Formula  Space group  experiment  Theory  Remark  ΔHf [eV per atom]
YGaO₃  C2/m  -  PBE  -  -2.72
Pt₅Ni₃  Cmm2  -  MACE-MPA-0 (machine-learned potential)  -  -0.05
BaTiO3  Amm2  BaTiO3 (P4mm): formation enthalpy = -1660 kJ/mol (298 K, Barin's thermochemical tables)  PBE  -  -3.10
Cd₂MgSe₃  P3m1  -  PBEsol  -  -0.78
Ni₂PbSb₃O₈  Ama2  -  PBE+U  -  -1.52
Tl4Ga4SSe7  Pm  -  PET-MAD-S 1.6+D3(BJ) (machine-learned potential)  -  -0.48
Ti₅CN₄  I4/m  -  PBE  doubtful: it includes the strain energy of another functional's geometry  -1.58
Pt₂Cu₃  P-3m1  -  r2SCAN  -  0.09